Calculated properties

Ge₃N₄ (germanium(IV) nitride) in I-43d was studied in DFT (PBE), where its B0 equals 179 GPa. Experimentally, Ge3N4 (Fd-3m) has a bulk modulus of 295 GPa (powder, high-pressure equation of state). BaF₂ (barium fluoride) in Fm-3m (constrained to the SrF₂ lattice) was studied in DFT (PBE), where its average ε∞ equals 2.525, its orientationally averaged refractive index in the long-wavelength limit equals 1.589 and its refractive index difference ne − no equals 0.000. As measured, unstrained BaF2 (CaF2 structure, Fm-3m) has a refractive index of 1.474 (at 589 nm). As measured, unstrained BaF2 (fluorite, Fm-3m) has an electronic permittivity of 2.15 (298 K). AlRhCo₂ in R-3m was studied in DFT (PBEsol), where its cell volume per atom equals 11.9 Å³ per atom. BaCaSn₂O₆ in P4/mmm was studied in hybrid DFT (HSE06), where its calculated energy gap equals 2.57 eV.